First-principles data

[PBEsol] HfCoPtSi2 (I-4m2): crystallographic density D_x = 11.38 g/cc, avg. NN distance r_NN = 2.416 Å, unit-cell edge length a = 3.777 Å, c-axis length = 9.994 Å, average distance from the Pt site to its 8 nearest neighbors = 2.502 Å
[PBE] Nd2VCrO6 (P4/mmm, tetragonal): crystallographic density D_x = 7.023 g/cc, avg. NN distance r_NN = 2.081 Å, unit-cell edge length a = 3.870 Å, c-axis length = 7.696 Å, average distance from the Nd site to its 12 nearest neighbors = 2.732 Å
[PBEsol] HfSi2O6 (C222, orthorhombic): crystallographic density D_x = 3.598 g/cc, avg. NN distance r_NN = 1.657 Å, unit-cell edge length a = 5.189 Å, c-axis length = 5.983 Å
[rev-vdW-DF2] PbZnSSe (P6_3mc, hexagonal): crystallographic density D_x = 6.213 g/cc, avg. NN distance r_NN = 2.531 Å, unit-cell edge length a = 3.936 Å, c-axis length = 15.28 Å, average distance from the Zn site to its 4 nearest neighbors = 2.419 Å
[PBE] ScGaO3 (R32, rhombohedral): crystallographic density D_x = 4.911 g/cc, avg. NN distance r_NN = 2.012 Å, unit-cell edge length a = 5.200 Å, c-axis length = 14.09 Å, average distance from the Ga site to its 6 nearest neighbors = 2.050 Å
[PBEsol] Ag2PdH4 (I4/mmm, tetragonal): crystallographic density D_x = 7.622 g/cc, avg. NN distance r_NN = 1.849 Å, unit-cell edge length a = 5.062 Å, c-axis length = 5.548 Å, average distance from the Ag site to its 8 nearest neighbors = 2.267 Å
[PBEsol] NbWO5 (I4mm, tetragonal): crystallographic density D_x = 4.621 g/cc, avg. NN distance r_NN = 1.873 Å, unit-cell edge length a = 5.237 Å, c-axis length = 9.350 Å, average distance from the Nb site to its 5 nearest neighbors = 1.929 Å
[PBE] In2AlNAs2 (P3m1, trigonal): crystallographic density D_x = 5.110 g/cc, avg. NN distance r_NN = 2.349 Å, unit-cell edge length a = 3.985 Å, c-axis length = 9.934 Å, average distance from the N site to its 4 nearest neighbors = 2.322 Å
[PBEsol] epsilon-Fe: crystallographic density D_x = 9.468 g/cc, avg. NN distance r_NN = 2.377 Å, unit-cell edge length a = 2.427 Å, c-axis length = 3.840 Å, average distance from the Fe site to its 12 nearest neighbors = 2.402 Å [experimental value: Fe (cubic): density 7.87 g/cm³]
[rev-vdW-DF2] 3R graphite (C), initially R-3m, polymorph 2: crystallographic density D_x = 2.292 g/cc, avg. NN distance r_NN = 1.423 Å, unit-cell edge length a = 2.465 Å, c-axis length = 9.922 Å, shortest C nearest-neighbor distance = 1.423 Å [experimental value: a = 2.46, c = 10.1 Å (graphite, rhombohedral (β)); C (phase not stated): density 3.5 g/cm³ (293 K, higher of two allotrope values)]
[PBEsol] hexagonal CdTe: crystallographic density D_x = 5.821 g/cc, avg. NN distance r_NN = 2.811 Å, unit-cell edge length a = 4.586 Å, c-axis length = 7.520 Å, average distance from the Te site to its 4 nearest neighbors = 2.812 Å [experimental value: density 5.9 g/cm³ (wurtzite, 300 K), a = 4.57, c = 7.47 Å]
[r2SCAN] HfZrO4 (R-3m, rhombohedral): crystallographic density D_x = 8.540 g/cc, avg. NN distance r_NN = 2.181 Å, unit-cell edge length a = 3.580 Å, c-axis length = 35.08 Å, shortest Zr nearest-neighbor distance = 2.197 Å
[PBEsol] RbAu (Pm-3m, cubic): crystallographic density D_x = 7.127 g/cc, avg. NN distance r_NN = 3.496 Å, unit-cell edge length a = 4.037 Å, average distance from the Rb site to its 8 nearest neighbors = 3.496 Å [experimental value: density 6.78 g/cm³ (CsCl type), a = 4.093 Å (CsCl type)]
[r2SCAN+D3(BJ)] Al2SeS (P3m1, trigonal): crystallographic density D_x = 2.949 g/cc, avg. NN distance r_NN = 2.373 Å, unit-cell edge length a = 3.646 Å, c-axis length = 32.28 Å, average distance from the Al site to its 4 nearest neighbors = 2.423 Å
[PBE] Sc3AlN (Pm-3m): crystallographic density D_x = 3.382 g/cc, avg. NN distance r_NN = 2.393 Å, unit-cell edge length a = 4.420 Å, average distance from the Al site to its 12 nearest neighbors = 3.125 Å [experimental value: a = 4.4 Å (cubic)]
[rev-vdW-DF2] CdSnSTe (Amm2, orthorhombic): crystallographic density D_x = 6.059 g/cc, avg. NN distance r_NN = 2.753 Å, unit-cell edge length a = 4.205 Å, unit-cell parameter b = 4.063 Å, c-axis length = 12.54 Å, mean radius of the first coordination shell around the cadmium site = 2.556 Å
[PBEsol] NbW4 (C2/m, monoclinic): crystallographic density D_x = 17.20 g/cc, avg. NN distance r_NN = 2.725 Å, unit-cell edge length a = 13.09 Å, unit-cell parameter b = 4.487 Å, c-axis length = 2.751 Å, lattice angle β of the conventional cell = 97.96 degrees
[PBE] Zr4CoHg (I422, tetragonal): crystallographic density D_x = 8.479 g/cc, avg. NN distance r_NN = 2.808 Å, unit-cell edge length a = 6.786 Å, c-axis length = 5.311 Å, average distance from the Hg site to its 10 nearest neighbors = 2.838 Å
[PBEsol] Ba2ZrSnO6 (Fm-3m): crystallographic density D_x = 6.753 g/cc, avg. NN distance r_NN = 2.242 Å, unit-cell edge length a = 8.296 Å, average distance from the Sn site to its 6 nearest neighbors = 2.068 Å
[PBE] Ag2Bi3 (P-3m1, trigonal): crystallographic density D_x = 9.959 g/cc, avg. NN distance r_NN = 3.043 Å, unit-cell edge length a = 4.990 Å, c-axis length = 6.516 Å, mean radius of the first coordination shell around the bismuth site = 3.334 Å
[PBE+D3(BJ)] MgO (Fm-3m): crystallographic density D_x = 3.593 g/cc, unit-cell edge length a = 4.208 Å [experimental value: density 3.58 g/cm³ (magnesia), a = 4.22 Å (rock salt, powder XRD)]
[r2SCAN] Cd3S2Se (P3m1, trigonal): crystallographic density D_x = 5.017 g/cc, avg. NN distance r_NN = 2.561 Å, unit-cell edge length a = 4.214 Å, c-axis length = 10.34 Å, average distance from the Cd site to its 4 nearest neighbors = 2.583 Å
[PBE] CaTiO3 (Pm-3m, cubic): crystallographic density D_x = 3.841 g/cc, avg. NN distance r_NN = 2.105 Å, unit-cell edge length a = 3.888 Å, average distance from the Ca site to its 12 nearest neighbors = 2.749 Å [experimental value: a = 3.897 Å (cubic perovskite); CaTiO3 (Pnma): density 4.1 g/cm³ (293 K)]
[PBEsol] C15 CaIr2 (Fd-3m, cubic): crystallographic density D_x = 13.41 g/cc, avg. NN distance r_NN = 2.801 Å, unit-cell edge length a = 7.491 Å, average distance from the Ir site to its 6 nearest neighbors = 2.649 Å [experimental value: a = 7.545 Å (powder)]